DFT results

Q: What does r2SCAN+U give for Li₄Fe₃CrO₈ (No. 12)?
A: The net moment is 0.00 μB/atom.

Task: estimate the HSE06 result for TlMn₃AlO₈ (No. 8).
Answer: calculated band gap 1.84 eV

Task: estimate the r²SCAN result for KTlH₄ (No. 88).
Answer: density 3.98 g/cm³, energy above competing phases 168 meV/atom and cohesive energy 1.98 eV/atom

Q: What does r²SCAN give for Nb₄AlC₃ (No. 194)?
A: The density is 6.95 g/cm³, the energy above competing phases is 10 meV/atom, the cohesive energy is 7.17 eV/atom and the states at Fermi level is 0.28 per eV per atom.
Experimentally, it has a density of 7 g/cm³ (413 MAX phase).

Q: What does r2SCAN+U give for Cs4Fe3I5O24 (P2/m)?
A: The energy of formation is -0.95 eV/atom.

Q: What does r²SCAN give for Ta₅Zn₁₈ (No. 12)?
A: The net moment is 0.00 μB/atom.

Task: estimate the GGA-PBE result for MAX-phase Ta₂GaC.
Answer: density 12.79 g/cm³, energy above competing phases -34 meV/atom, cohesive energy 7.21 eV/atom and states at Fermi level 0.41 per eV per atom
Experimentally, Ta2GaC (P63/mmc) has a density of 13.01 g/cm³ (X-ray diffraction).

Q: What does GGA-PBEsol give for LaCuSi (No. 194)?
A: The volume is 20.7 Å³/atom.
As measured, LaCuSi (P63/mmc) has a volume of 21.41 Å³/atom (diffraction).

Q: What does r2SCAN+U give for Na₃CoF₆ (No. 148)?
A: The density is 3.05 g/cm³ and the energy above competing phases is -30 meV/atom.

Task: estimate the r2SCAN+rVV10 result for cotunnite-type PbBr2 (Pnma).
Answer: density 6.73 g/cm³, energy above competing phases -393 meV/atom and cohesive energy 3.08 eV/atom
In the lab, it shows a density of 6.69 g/cm³ (orthorhombic, 298 K) and a cohesive energy of 166.3 kcal/mol.

Q: What does r2SCAN+rVV10 give for La₂CuRhO₆ (No. 148)?
A: The lead of parallel spins with both orders on one structure is 27.7 meV per magnetic atom, the change of the lead of parallel spins for each 1% more volume is 0.35 meV per magnetic atom, the excess volume of parallel spins over the opposed order is 0.05 % and the size of the moments with parallel spins over that in the opposed order is 1.21.

Task: estimate the r²SCAN result for Ta₄NiB₄H (No. 71).
Answer: density 13.43 g/cm³, energy above competing phases 34 meV/atom, cohesive energy 7.05 eV/atom and states at Fermi level 0.21 per eV per atom

Q: What does r2SCAN+rVV10 give for Mn₂NiAl (No. 51)?
A: The volume is 12.9 Å³/atom.

Task: estimate the r²SCAN result for EuYbAg₂Sb₂ (No. 156).
Answer: energy of formation -0.81 eV/atom

Task: estimate the HSE06 result for B2O3 (Cc).
Answer: calculated least direct gap 9.78 eV

Q: What does r2SCAN+D4 give for PF₃ (No. 62)?
A: The net moment is 0.00 μB/atom.

Q: What does HSE06 give for Tl2HgSiTe4 (C222)?
A: The calculated least direct gap is 0.99 eV.

Task: estimate the r2SCAN+rVV10 result for Ra₂ZnBi₂ (No. 72).
Answer: bulk modulus 31 GPa, shear modulus 16 GPa and Young's modulus 41 GPa

Task: estimate the r2SCAN+D4 result for Hg₇O₆Cl₂ (No. 2).
Answer: net moment 0.00 μB/atom

Task: estimate the r²SCAN result for K₂Pt₃Au (No. 63).
Answer: net moment 0.00 μB/atom

Task: estimate the r²SCAN result for GdPd₆Ag (No. 225) (remark: the magnetic order is undecided).
Answer: net moment 0.00 μB/atom

Q: What does r2SCAN+D4 give for H₇P₃O₅Cl₂ (No. 1)?
A: The energy of formation is -1.05 eV/atom.

Task: estimate the r2SCAN+rVV10 result for MnRhAs (No. 189).
Answer: bulk modulus 153 GPa
In the lab, it shows a bulk modulus of 117.2 GPa (high-pressure X-ray diffraction).

Task: estimate the r²SCAN result for a nickel interstitial defect (Niᵢ) in UWCN (No. 62).
Answer: binding energy of one added Ni atom -3.91 eV, volume that one added Ni atom takes up 14.4 Å³ and change of the cell's net moment with one Ni atom added 0.37 μB

Task: estimate the r²SCAN result for Mg₂Ir₂Si (No. 15) (without spin polarization).
Answer: bulk modulus 126 GPa

Task: estimate the r2SCAN+U+rVV10 result for MnTiI₂Cl₂ (No. 164).
Answer: volume 28.5 Å³/atom

Task: estimate the r²SCAN result for LaAu2 (P6/mmm) (no spin).
Answer: shear modulus 16 GPa and Young's modulus 45 GPa

Task: estimate the r²SCAN result for LiMnO4 (Cmcm).
Answer: volume 11.9 Å³/atom
When it is measured, the volume is 12.27 Å³/atom (diffraction).

Q: What does HSE06 give for Li₂Cu₂O₃ (No. 71)?
A: The volume is 10.9 Å³/atom.

Task: estimate the GGA-PBE result for Mn₄W₃O₁₃ (No. 215).
Answer: density 2.58 g/cm³, energy above competing phases 87 meV/atom and cohesive energy 5.89 eV/atom

Task: estimate the r²SCAN result for LiYSiO₄ (No. 63).
Answer: net moment 0.00 μB/atom

Task: estimate the r2SCAN+U result for SrMnHf₂O₆ (No. 63).
Answer: density 7.77 g/cm³